Simulation summary

HISS gives CuBi2VO6 [C2/m, #12] (remark: doubtful: a missing or small moment may come from starting with too little spin, or none) a calculated smallest direct gap of 1.607 eV.
HSE06 gives potassium selenide (K2Se) [Pnma, #62] a calculated smallest direct gap of 2.885 eV.
vdW-DF-cx gives InAlN2 [Pmc21] (-2.4% biaxial strain in the (010) plane) a calculated smallest direct gap of 1.420 eV. Experiment gives Al0.5In0.5N (alloy, wurtzite, P63mc) an optical gap of 2.56 eV (film, sputtered on sapphire, degenerate n-type 10^20-10^21 cm-3, Burstein-Moss shifted).
GW (G0W0 from HSE06) predicts that NaBaTeF [P4/nmm, #129] has a calculated smallest direct gap of 4.483 eV.
LDA gives Cs2YbCl4 [I4/mmm] a calculated smallest direct gap of 0.622 eV.
DD-r2SCANH gives zinc silicate phase II (under 6 GPa pressure) a calculated smallest direct gap of 6.683 eV. Experimentally, Zn2SiO4 (willemite, R-3) at ambient pressure has a band gap of 5.4 eV.
GLLB-SC gives AlBP2 [P-4m2, #115] (under 4 GPa pressure) a calculated smallest direct gap of 1.313 eV.
optB88-vdW gives CdGeBr6 [R-3] (on the lattice of CdSiBr6) a calculated smallest direct gap of 0.337 eV.
DD-r2SCANH gives BaZnTe2O7 [Ama2] (at 5 GPa) a calculated smallest direct gap of 4.565 eV.
HSE06 gives MgCd2O3 [P-3m1, #164] ((0001)-plane biaxial strain: -1.5%) a calculated smallest direct gap of 2.091 eV.
PBEsol+D3 gives Al6AsP3Sb2 [P1, #1] a calculated smallest direct gap of 0.729 eV.
B1WC predicts that ordered CuIn0.5Ga0.5SeS [Fmm2, #42] (uniaxial [010] strain of -0.75%) has a calculated smallest direct gap of 1.030 eV. As measured, CuIn0.5Ga0.5SeS (alloy, I-42d) has a band gap of 1.56 eV (nanostructure, 295 K, optical absorption).